When Ta₄CuGa (space group I422) is calculated with GGA-PBEsol, the E_form is -0.12 eV atom⁻¹.
We ran HSE on Rb2Al2AsP (space group P2/m) (1 + 1 superlattice) and found that its average distance between P and its 3 nearest neighbours is 2.463 angstrom and its average distance between As and its 3 nearest neighbours is 2.536 angstrom.
When RuO2 (P42/mnm) is measured, the volume is 10.45 Å³/atom (diffraction). When pyrite-type ruthenium(IV) oxide is calculated with SevenNet-l3i5 (machine-learned potential), the atomic volume is 9.8 Å³ per atom.
When TaNbTe4 (space group P3m1) (4 + 4 superlattice) is calculated with HSEsol, the calculated band gap E_g is 0.00 eV.